Al2SeS [Cm] / PET-OMat-S+D3(BJ) (machine-learned potential) / softest optical mode frequency at q = 0 (negative if unstable) 62.83 1/cm
CdHg3Se4 [P-43m], biaxially strained by -1.5% in the (001) plane / Stillinger-Weber (force field) / softest optical mode frequency at q = 0 (negative if unstable) 65.90 1/cm
Ga4TeSeS2 [P3m1], biaxially strained by -1.6% in the (0001) plane / PBE+D3(BJ) / softest optical mode frequency at q = 0 (negative if unstable) 20.98 1/cm
CoB [Cmcm], +1.2% uniaxial strain along [100] / DFT (PBE) / softest optical mode frequency at q = 0 (negative if unstable) 184.8 1/cm
Zr2V2GeSi [P4mm] / PET-OMat-S (machine-learned potential) / softest optical mode frequency at q = 0 (negative if unstable) 129.1 1/cm
WMo2ReSe8 [Pmm2] / GFN1-xTB (tight binding) (remark: doubtful: it relaxed to a cell whose proportions differ from the given one's by over 8%) / softest optical mode frequency at q = 0 (negative if unstable) 15.91 1/cm
C, 2D sheet, in-plane strain: +1.2%, biaxial / SevenNet-0 (machine-learned potential) / softest optical mode frequency at q = 0 (negative if unstable) 849.4 1/cm
3C-SiC [F-43m], biaxially strained by +2% in the (111) plane / DFT (PBEsol) / softest optical mode frequency at q = 0 (negative if unstable) 745.3 1/cm / mean clamped-ion dielectric constant 7.183 / orientationally averaged refractive index in the long-wavelength limit 2.680 / optical birefringence (extraordinary minus ordinary) -0.037; vs experiment: unstrained SiC (3C, F-43m): electronic permittivity = 6.5; unstrained SiC (6-layer polytype, P63mc): size of the birefringence = 0.043 (at 589 nm, Thibault's sodium-light value); unstrained SiC (cubic, F-43m): refractive index = 2.65 (at 589 nm)